Simulation summary

We ran HSE06 on Mg3HgO4 in Pmn21 and found that its theoretical band gap is 2.60 eV. When V2SiO4 in Fd-3m is calculated with r2SCAN+U, with HSE06's ε∞, the static dielectric constant is 7.8. We ran r2SCAN+U with the gap of VASP's G0W0 from r2SCAN, with independent particles on pseudobrookite ferric titanate (gap: G0W0, wavelength: 365, period: 100, width: 30, height: 150) and found that its film's refractive index n at 365 nm is 3.02 and its film's extinction coefficient k at 365 nm is 0.53. We ran r²SCAN on A15 V3Sb in Pm-3n and found that its root-mean-square Fermi velocity is 2.11 10⁵ m/s, its plasma frequency along a is 1.87 eV, its plasma frequency along b is 1.87 eV and its plasma frequency along c is 1.87 eV. We ran r²SCAN on Hf2CN in R-3m and found that its shear modulus is 199 GPa and its Young's modulus is 477 GPa. When the (110) face of Ti2MoZn in P4/mmm is calculated with r2SCAN+rVV10, the work function is 4.58 eV. We ran r²SCAN on the (001) face of AgGa2AsSe2 in I-4m2 and found that its ionization potential is 4.97 eV. We ran r²SCAN on Chevrel-phase NaMo6Se8 and found that its volume is 21.4 Å³ per atom. As measured, it has a volume of 20.66 Å³/atom (300 K, diffraction). We ran PBEsol on ZrTa3N4 in Pm-3m and found that its net magnetic moment is 0.00 μB per atom. We ran r2SCAN+rVV10 on the (11-1) surface of Ca2Bi2O5 in P-1 (remark: perhaps lowered by a distortion) and found that its surface energy is 0.70 J/m². We ran r²SCAN on ZrGa4C4 in P-3m1 and found that its shear modulus is 117 GPa and its Young's modulus is 284 GPa. When NaLiCrO4 in Cmcm is calculated with HSE06, the lattice thermal conductivity along a at 300 K by the Boltzmann equation in HSE06 is 2.24 W/(m K), the lattice thermal conductivity along b at 300 K by the Boltzmann equation in HSE06 is 1.56 W/(m K), the lattice thermal conductivity along c at 300 K by the Boltzmann equation in HSE06 is 3.59 W/(m K), the free path beyond which half of the heat is carried at 300 K by the Boltzmann equation in HSE06 is 8.6 nm, the mean lattice thermal conductivity with one isotope of each element at 300 K by the Boltzmann equation in HSE06 is 2.47 W/(m K) and the share of the heat-carrying phonons' scattering that is by four-phonon collisions at 300 K by the Boltzmann equation in HSE06 is 17.0 %. We ran r2SCAN+U on CrSnSbO6 in P42nm and found that its formation energy is -1.99 eV per atom. When Tl2PdF5 in P4/mmm is calculated with HSE06, the birefringence at 193 nm on HSE06's bands is 0.630 and the refractive index at 193 nm on HSE06's bands is 2.62. When CaMg4Au2 in P42/mnm is calculated with r²SCAN, the shear modulus is 21 GPa and the Young's modulus is 56 GPa. When the (101) face of Pd2Se3 in Pbcn is calculated with r2SCAN+rVV10, the work function is 5.26 eV.